Calculated properties

r2SCAN predicts that hexagonal CsFeI3 in P63/mmc, No. 194 (spin-restricted) has an average volume per atom of 37.2 A^3/atom. HSE06+D3(BJ) gives monoclinic Sn2PtS4Se2 in C2/m, No. 12 a me* of 0.35 m_0. r2SCAN predicts that trigonal LaYZn2Ga2 in P-3m1, No. 164 (in the SrYZn2Ga2 lattice) has an average nearest-neighbor distance of 2.786 Å and a La-site bond length averaged over the 14 nearest neighbours of 3.439 Å. PET-OMat-S (machine-learned potential) gives tetragonal Mn2FePt2CoAl2 in P-4m2, No. 115 a polycrystalline shear modulus in the Voigt-Reuss-Hill approximation of 75.52 GPa, a modulus of elasticity (Hill average) of 199.5 GPa, an elastic tensor component C11 of 315.7 GPa, an elastic tensor component C12 of 83.14 GPa, an elastic tensor component C13 of 158.7 GPa and an elastic tensor component C33 of 239.3 GPa. SOGGA predicts that triclinic AgAu5Sn4Sb4 in P-1, No. 2 has an average volume per atom of 23.4 A^3/atom. LDA gives tetragonal AgNi in P4/mmm, No. 123 a near-Fermi-level density of states (DOS, window half-width ≈ 0.2 eV) of 1.499 states/eV per atom, a mean magnitude of the group velocity on the Fermi surface of 2.399 10⁵ m/s, a spin polarisation near the Fermi level of -56.37 % and a maximum local spin moment of 0.292 μ_B. r2SCAN gives hexagonal YNi4B in P6/mmm, No. 191 (at 7.5 GPa) a near-Fermi-level density of states (DOS, window half-width ≈ 0.4 eV) of 0.524 states/eV per atom. GAM gives orthorhombic Ti4Ru2Fe4Ir2Zn3Ga in Fmm2, No. 42 (at 2 GPa) (remark: doubtful) a total magnetic moment per atom of 0.38 μ_B/atom. LDA gives hexagonal Pd3Co in P63/mmc, No. 194 (-0.75% (0001) biaxial strain) a total magnetic moment per atom of 0.78 μ_B/atom. Experiment gives unstrained Pd3Co (alloy, Fm-3m) a saturation moment per atom of 0.85 μB (magnetic induction). PBEsol predicts that hexagonal MnWN2 in P63/mmc, No. 194 has a total magnetic moment per atom of 0.62 μ_B/atom. WC predicts that CsRbAs2O5 in P1 has a directionally averaged hole effective mass (harmonic mean) of 3.663 m_0. PET-OMat-S (machine-learned potential) predicts that orthorhombic Cr2TaNbC4 in Imma, No. 74 (ordered Imma structure with 46% unlike-atom pairs) has a formation energy from the elements of -0.16 eV per atom. r2SCAN gives Ni8Zn in I4/mmm (-2% uniaxial strain along [110]) a total magnetic moment per atom of 0.51 μ_B/atom. PBEsol gives Sr2MgPd4Sb3 in P-4m2 (+3.6% biaxial strain in the (100) plane, other dimensions held) a near-Fermi-level density of states (DOS, window half-width ≈ 0.2 eV) of 0.447 states/eV per atom and an average in-plane normal stress (+ tensile, − compressive) of 5.881 GPa. HSE12 predicts that Lu6O3N2 in C2/m (+1.5% biaxial strain in the (100) plane) has a calculated Eg of 0.00 eV. HSE06 predicts that Na3InCl6 in R-3 has a calculated smallest direct gap of 5.238 eV. r2SCAN gives trigonal RuCo6Ag3 in P3m1, No. 156 (+1.2% strain applied along the [1-100] axis) a near-Fermi-level density of states (DOS, window half-width ≈ 0.2 eV) of 0.713 states/eV per atom, a spin polarisation near the Fermi level of -39.22 % and a maximum local spin moment of 1.936 μ_B. PBEsol predicts that orthorhombic Co4Ni in Immm, No. 71 (+2% biaxial (100) strain at constant perpendicular cell length) has a total magnetic moment per atom of 1.43 μ_B/atom. r2SCAN gives WC-type TaC in P-6m2, No. 187 an elastic tensor component C13 of 139.0 GPa, an elastic tensor component C33 of 786.1 GPa, an elastic tensor component C44 of 74.04 GPa, a νH of 0.301, a longitudinal sound velocity vl (polycrystalline) of 5.937 km/s and a transverse wave speed cT in a polycrystalline solid of 3.165 km/s. In experiments on TaC (Fm-3m), the Poisson's ratio is 0.24 (298 K). r2SCAN gives monoclinic Hf2O3 in C2/m, No. 12 (-0.75% strain applied along the [010] axis) a near-Fermi-level density of states (DOS, window half-width ≈ 0.2 eV) of 0.308 states/eV per atom, a total energy per atom referenced to zero strain of 0.360 meV per atom and an axial stress under uniaxial loading (tensile positive) of -1.348 GPa. r2SCAN+D3(BJ) gives monoclinic PtNb2Se6 in C2/m, No. 12 (+0.8% (010) biaxial strain) an average volume per atom of 22.3 A^3/atom. HSE06 predicts that cubic CSe2 in Pa-3, No. 205 (at 1.5 GPa) has a calculated Eg of 2.87 eV. r2SCAN predicts that tetragonal ordered Hf0.8Zr0.2Ag in P4/mmm, No. 123 has a crystal density of 11.56 g/cm3, a unit-cell parameter a of 3.033 Å, a length of lattice vector c of 21.00 Å and a Hf-site bond length averaged over the 8 nearest neighbours of 2.992 Å. PET-MAD-S 1.6 (machine-learned potential) predicts that orthorhombic In4AlAs2Sb3 in Imm2, No. 44 has an elastic-constant Debye temperature TD of 225.6 K.